Computed values

At the DFT (PBEsol) level, the (112̄0) facet of MoRu (#187) (9.7 Å slab) shows a work function Φ of 3.96 eV.

At the r2SCAN meta-GGA level, the (100) facet of orthorhombic ruthenium diboride (7.1 Å slab) shows a density of states within about 0.2 eV of the Fermi energy of 0.290 states/eV per atom.

According to DFT (PBE), a (100)-oriented film of indium bismuthide (InBi) (roughly 12 Å in thickness, outermost Bi sites occupied by Sb) has a ⟨d_NN⟩ of 3.047 angstrom, an out-of-plane distance between the outermost atoms of 9.630 angstrom and a nearest-neighbor distance between a substituted site and the rest of the film of 2.960 angstrom.

According to DFT (PBE), substitutional Ga on the W site (next to 3 S and 3 Te) in ordered WS₁.₅Te₀.₅ (#160) (site fraction 1/8) (remark: doubtful) has a total spin magnetic moment of the cell of 0.452 Bohr magnetons and a maximum site-projected spin moment of 0.258 Bohr magnetons.

According to DFT-LDA, a neutral Ge vacancy in BC8 germanium (simulation box of 32 atoms) has a density of states within about 0.4 eV of the Fermi energy of 0.243 states/eV per atom.

At the DFT (PBE) level, the neutral Al vacancy (site 3 of 3) in alumina (Al₂O₃) (#148) (Al-rich limit, 40-atom supercell) shows an energy of formation of 10.83 eV.

According to DFT (PBE), ordered Hf₀.₅Ti₀.₅GeSi (#22) has a density of states within about 0.2 eV of the Fermi energy of 0.337 states/eV per atom.

According to DFT-LDA, a (0001)-oriented film of Rb₃Bi (roughly 12 Å in thickness, outermost Rb sites occupied by Na) (remark: doubtful) has a work function Φ of 3.29 eV.

At the PBE+D3(BJ) level, a 2D slab of ScSbSeTe₂ (#160) (N = 2 layers) (remark: doubtful) shows a density of states within about 0.2 eV of the Fermi energy of 0.212 states/eV per atom.

At the DFT (PBEsol) level, the (001) facet of IrCo (#12) (17.3 Å slab) shows a γ_surf of 3.36 J/m^2.

At the DFT (PBEsol) level, the (100) facet of AlB₂N₂P (#44) (7.7 Å slab) shows a γ_surf of 1.59 J/m^2.

In the lab, Lu2O3 (Ia-3) shows an electron affinity of 2 eV. According to WC, the (0001) facet of A-type lutetium oxide (11.4 Å slab) has an E_vac − E_CBM of 2.82 eV.

At the DFT (PBEsol) level, the (010) facet of Pb₅SnSe₆ (#12) (12.9 Å slab) shows a VBM depth below vacuum of 4.37 eV.

At the r2SCAN meta-GGA level, the (112̄0) facet of CuPt-ordered Ga₀.₅Al₀.₅As (8.0 Å slab) shows an E_vac − E_CBM of 4.04 eV.

According to DFT (PBE), epsilon-Cu3Sb (Pmmn) has a density of states within about 0.2 eV of the Fermi energy of 0.321 states/eV per atom.

According to PET-OMat-S (machine-learned potential), substitutional Bi on the Te site (next to 3 Pt) in HfPtSe₂Te₂ (#156) (site fraction 1/8) (remark: doubtful: it includes the strain energy of another functional's geometry) has a ΔE_sub of 0.56 eV.

As measured, ZnTe (P63mc) has a band gap of 2.3 eV (nanostructure, micro-photoluminescence of single nanowires at room temperature). According to HSE06@PBE, the neutral Te vacancy in hexagonal zinc telluride (#186) (simulation box of 36 atoms) has a theoretical maximum bandgap in the neighbourhood of the Fermi energy of 2.412 eV and a theoretical electronic gap between occupied and empty levels of 2.412 eV.

At the DFT (PBE) level, the (100) facet of KMgAs (#129) (9.2 Å slab) shows a γ_surf of 0.49 J/m^2.

According to PET-OMat-S (machine-learned potential), the (11-20) surface of wurtzite CdS (P63mc) (8.4 Å film) has a γ_surf of 0.31 J/m^2.

At the r2SCAN meta-GGA level, the (100) surface of FeB2 (Pnma) (4.8 Å film) shows a VBM depth below vacuum of 5.32 eV.

According to rev-vdW-DF2, a 2D slab of 1T-chromium ditelluride (N = 4 layers) has a work function Φ of 5.30 eV.

According to HSE06@PBE, a 2D slab of In₂GaSe₃ (#1) (layer number N = 1) has a VBM depth below vacuum of 6.34 eV.

At the DFT (PBE) level, a neutral Ga interstitial in GaAlN2 (P3m1) (36-atom cell) shows a maximum displacement of a host atom from its unrelaxed position of 1.115 angstrom.

At the DFT (PBE) level, the (110) facet of Ni₃Cu₂Al₅ (#123) (8.3 Å slab) shows a ⟨d_NN⟩ of 2.483 angstrom, a film thickness measured between the outermost atomic centers of 6.376 angstrom and a shortest nearest-neighbor distance of 2.411 angstrom.